compound & space group & system & functional & average volume per atom [Å^3/atom] & expt. \\
\hline
MgCd5S6 & Cm, No. 8 & -2.4% biaxial strain in the (010) plane & WC & 24.1 & - \\
TaPd2 & Immm, No. 71 & - & HSE06 hybrid DFT & 15.5 & volume = 15.36 Å³/atom (diffraction) \\
LiLa2TaS4O2 & P1, No. 1 & - & r2SCAN meta-GGA & 20.2 & - \\
Mg2CdZnO4 & Cm & -0.5% biaxial strain in the (001) plane & DFT (PBEsol) & 12.8 & - \\
In2Al3As3P2 & R3m, No. 160 & - & GFN1-xTB (tight binding) & 23.2 & - \\
Fr2Se3 & Cmc21 & - & DFT (PBEsol) & 37.6 & - \\
Sn5Ge4C3 & Cm, No. 8 & - & HSE06 hybrid DFT & 20.8 & - \\
Si5C3Ge2 & I-4m2, No. 119 & +1.6% biaxial strain in the (001) plane & PET-OMAD-S (machine-learned potential) & 14.0 & - \\
CdBe7S5Se3 & P3m1, No. 156 & - & DFT (PBEsol) & 16.3 & - \\
Pb4Se3S & Pm-3m, No. 221 & - & PET-OMAD-S (machine-learned potential) & 27.8 & - \\
Ti2NbMoN4 & P-6m2 & - & OFR2 & 10.0 & - \\
MgBeSi2P4 & I-4, No. 82 & - & r2SCAN meta-GGA & 18.7 & - \\
Ba2Cd & C2/m & - & HISS & 48.4 & Ba2Cd (I4/mmm): volume = 46.23 Å³/atom (diffraction) \\
BiSeBr & P63mc, No. 186 & - & PET-OMAD-S+D3(BJ) (machine-learned potential) & 28.9 & - \\
Ba3SrHf4O12 & Amm2, No. 38 & +1.2% biaxial strain in the (001) plane & DFT (PBEsol) & 14.4 & - \\
beta-ZrSi & Cmcm, No. 63 & - & r2SCAN meta-GGA & 17.6 & volume = 17.49 Å³/atom (diffraction) \\